Computed values

[GFN1-xTB (tight binding)] Ge [P43212]: average volume per atom = 22.4 Å³/atom; vs experimental value: volume = 20.45 Å³/atom (diffraction)
[DFT (PBEsol)] SrLi₂Au₂Al₂ [R-3m] (remark: without LO-TO splitting): top zone-centre optical mode = 361 1/cm
[r2SCAN+D3(BJ)] C₉H₉ClO₃ [P2₁], at 2 GPa: a-axis length = 5.880 Å, lattice parameter b = 6.569 Å, mass density = 1.718 g/cm3, ⟨dNN⟩ = 1.159 Å, shortest bond length from H to its first coordination sphere = 1.016 Å, d_max from H to its first coordination shell = 1.090 Å; vs experimental value: C9H9ClO3 (P21): a = 6.377, b = 6.972, c = 10.514 Å (122 K, on the paper's own axes)
[DFT-LDA] RuPb₂ [P4/mmm] (remark: without LO-TO splitting): top zone-centre optical mode = 146 1/cm
[DFT (PBEsol)] Co2Pt2NiAl5 [Amm2], +2.4% uniaxial strain along [010]: a-axis length = 2.833 Å, lattice parameter b = 4.252 Å, cell length c = 21.13 Å, mass density = 9.156 g/cm3, ⟨dNN⟩ = 2.466 Å, shortest bond length from Pt to its first coordination sphere = 2.558 Å
[DFT-LDA] Zr₃Bi₂Sb [Cmcm]: density of electronic states g(E) within roughly 0.4 eV on either side of the Fermi level = 0.641 states/eV per atom
[r2SCAN meta-GGA] Cu3AsSe4 [Pm]: density of electronic states g(E) within roughly 0.2 eV on either side of the Fermi level = 0.600 states/eV per atom
[MACE-MPA-0 (machine-learned potential)] Ni2Au3CuSn6 [P-31m]: c44 = 34.08 GPa, VRH Poisson's ratio = 0.339, longitudinal wave speed cL in a polycrystal = 3.511 km s⁻¹, shear sound speed (polycrystalline) = 1.735 km s⁻¹, Debye temperature from elastic constants = 211.1 K
[DFT (PBEsol)] L10 FeNi, -1.2% uniaxial strain along [001]: average volume per atom = 10.7 Å³/atom; vs experimental value: unstrained FeNi (P4/mmm): volume = 11.49 Å³/atom (diffraction)
[HSEsol] ordered Sn₀.₅Si₀.₅SSe, nanosheet: valence band maximum below the vacuum level = 6.64 eV
[MACE-MPA-0 (machine-learned potential)] MoCo₂Cu [I4/mmm] (remark: without LO-TO splitting): top zone-centre optical mode = 240 1/cm
[MACE-MPA-0 (machine-learned potential)] PbHgTe₂ [C2/m]: average volume per atom = 32.4 Å³/atom